MnFe14Si [Cmmm, orthorhombic]; SOGGA; DOS near E_F (about ±0.4 eV): 1.009 states/eV per atom; DOS spin polarization near E_F: 27.58 %; highest spin moment of any atom: 2.256 μB
ZrVS3Se [Pm, monoclinic], uniaxial strain ∥ [010]: +0.75%; HISS (remark: doubtful: the run may have ended in a false, metastable or unconverged electronic or spin state); calculated E_g: 0.00 eV
WHfS2Te2 [P-3m1, trigonal], -1.5% equibiaxial strain in (0001), other strain components zero; EV93; DOS near E_F (about ±0.4 eV): 0.425 states/eV per atom
C3H5N9 [P-1, triclinic]; rVV10 (remark: doubtful); hole eff. mass (directional harmonic avg.): 5.435 m_0
Co2TaSi2 [I4/mmm, tetragonal], biaxial ε_∥ = -1.2%, (100) plane; DFT (r2SCAN); c: 9.549 angstrom; volumetric mass density: 9.593 g/cm^3; average distance from each atom to its closest neighbor: 2.301 angstrom; d_min(Ta–first shell): 2.779 angstrom; distance from tantalum to the furthest atom in its first coordination sphere: 3.012 angstrom; strain along the (100) plane normal: 1.034 %
FeCoPdNi [P2/m, monoclinic]; DFT (PBEsol); magnetic moment: 1.37 μ_B/atom; vs measured: Fe0.25Co0.25Ni0.25Pd0.25 (alloy, Fm-3m): saturation moment per atom = 1.458 μB (50 K, isothermal magnetization curve)
Pt2Cu4Al [C2/m], on the lattice of Co2Cu4Al; DFT-LDA; calculated E_g: 0.00 eV
W3Mo2Ru5 [P4/mmm, tetragonal]; optB86b-vdW; calculated E_g: 0.00 eV